First-principles data

At the r2SCAN level, Dy$_{2}$Pd$_{2}$O$_{7}$ pyrochlore shows a formation energy per atom of -2.17 eV atom⁻¹.
According to r2SCAN, Dy10TiSi9O34 (Cm) has a formation energy per atom of -3.48 eV atom⁻¹.
At the r²SCAN+rVV10 level, Rb2ZnSnTe4 (I-42m) shows a formation energy per atom of -0.78 eV atom⁻¹.
At the PBEsol level, 1T-IrTe$_{2}$ shows a formation energy per atom of -0.26 eV atom⁻¹.
According to r²SCAN+rVV10, orthorhombic MnMo$_{17}$S$_{36}$ (Amm2) has a formation energy per atom of -0.95 eV atom⁻¹.
At the r²SCAN+rVV10 level, tetragonal Cs$_{2}$TaNiAs$_{2}$ (P-4m2) shows a formation energy per atom of -0.48 eV atom⁻¹.
At the r2SCAN level, orthorhombic Zr$_{2}$MoAl$_{3}$ (Cmcm) shows a formation energy per atom of -0.48 eV atom⁻¹.
As measured, Ge3N4 (phase not stated) has a formation enthalpy of -61.9 kJ/mol (298 K). According to r2SCAN, hexagonal Ge$_{3}$N$_{4}$ (P-6) has a formation energy per atom of -0.04 eV atom⁻¹.
When CuInS2 (I-42d) is measured, the formation enthalpy is -222 kJ/mol (give or take 0.034, from 902 to 1,110 K, by Knudsen-cell mass spectrometry). According to PBE0, CuAu-ordered CuInS$_{2}$ (P-4m2) has a formation energy per atom of -0.65 eV atom⁻¹.
According to r2SCAN, monoclinic AgCu$_{2}$O$_{4}$ (P2$_{1}$/c) has a formation energy per atom of -0.43 eV atom⁻¹.
At the r²SCAN+U level, LTT Nd$_{2}$NiO$_{4}$ shows a formation energy per atom of -2.97 eV atom⁻¹.
According to r2SCAN, Co8Ge3As5 (Pm) has a formation energy per atom of -0.18 eV atom⁻¹.
At the PBEsol level, tetragonal Nb$_{5}$H$_{4}$S$_{2}$ (I4/mmm) shows a formation energy per atom of -0.52 eV atom⁻¹.
At the PBEsol level, tetragonal Ca$_{5}$Ga$_{2}$HI (I4/mcm) shows a formation energy per atom of -0.60 eV atom⁻¹.
According to r²SCAN+U, CuBe4AlO6 (P63/mmc) has a formation energy per atom of -2.82 eV atom⁻¹.
According to PBEsol, monoclinic Ta₅La₄BaTlRb₂O₂₁ (C2/m) has a formation energy per atom of -2.95 eV atom⁻¹.
According to r²SCAN+rVV10, tetragonal Sr$_{4}$SbTe$_{2}$Br (I4/mmm) has a formation energy per atom of -1.88 eV atom⁻¹.
According to r2SCAN, orthorhombic AgTi$_{2}$O$_{5}$ (Cmcm) has a formation energy per atom of -2.43 eV atom⁻¹.
According to r2SCAN, monoclinic MoRhSi$_{2}$ (P2$_{1}$) has a formation energy per atom of -0.53 eV atom⁻¹.
According to r2SCAN, tetragonal CsRu$_{2}$P$_{2}$ (I4/mmm) has a formation energy per atom of -0.75 eV atom⁻¹.
According to r²SCAN+D4, orthorhombic ThTe$_{3}$ (Cmcm) has a formation energy per atom of -1.10 eV atom⁻¹.
At the r²SCAN+rVV10 level, triclinic Cs$_{3}$Li$_{2}$CuTe$_{3}$ (P-1) shows a formation energy per atom of -1.08 eV atom⁻¹.
According to r²SCAN+rVV10, Cs3K(TeO3)2 (P321) has a formation energy per atom of -1.68 eV atom⁻¹.
At the r2SCAN level, KTi3Mo10S26 (P-6) shows a formation energy per atom of -1.07 eV atom⁻¹.